{"compound": "CaF2", "space_group": "Fm-3m", "system": "+1% biaxial strain in the (001) plane", "method": "GGA-PBE", "theoretical density [g/cm^3]": 3.045, "avg. NN distance rNN [Å]": 2.400, "shortest F–neighbor distance in the first coordination shell [Å]": 2.400, "longest F bond length in the first coordination shell [Å]": 2.400, "strain along the (001) plane normal [%]": -0.514, "experiment": "unstrained CaF2 (CaF2 type, Fm-3m): density = 3.18 g/cm³"}
{"compound": "NbNO", "space_group": "I41md", "system": "+3% biaxial strain in the (001) plane, other dimensions held", "method": "HSE06@PBE", "theoretical min. direct gap [eV]": 2.772, "experiment": "NbNO (P21/c): band gap = 2.1 eV (film)"}